{"compound": "GeO", "system": "sheet", "method": "LDA", "IP [eV]": 6.11}
{"compound": "GaBNP", "system": "neutral point defect V_Ga in a sheet, 32-atom cell", "method": "HISS", "remark": "doubtful", "IP [eV]": 5.81}
{"compound": "(001) BaSnS3 surface", "space_group": "Pnma", "system": "21.8 Å film", "method": "LDA", "IP [eV]": 4.63}
{"compound": "BiSb3Te6", "space_group": "Pm", "system": "ultrathin sheet, 2 layers", "method": "LDA", "IP [eV]": 5.08}
{"compound": "Cd4ZnS4Te", "space_group": "R3m", "system": "(11-20) surface, 8.3 Å film", "method": "r²SCAN", "IP [eV]": 5.86}
{"compound": "ZrSe2", "space_group": "R-3m", "system": "ultrathin sheet, 4 layers", "method": "r²SCAN+D3(BJ)-ATM", "IP [eV]": 5.95, "lab value": "ZrSe2 (P-3m1): ionisation energy 6.12 eV (single crystal, (001) face, photoemission)"}
{"compound": "(100) Mg3MnO4 surface", "space_group": "I4/mmm", "system": "4.3 Å film", "method": "BEEF-vdW", "remark": "not the ground state", "IP [eV]": 2.98}
{"compound": "AsSeCl", "system": "neutral point defect V_Cl in a sheet, 36-atom cell", "method": "GGA-PBEsol", "remark": "doubtful", "IP [eV]": 4.63}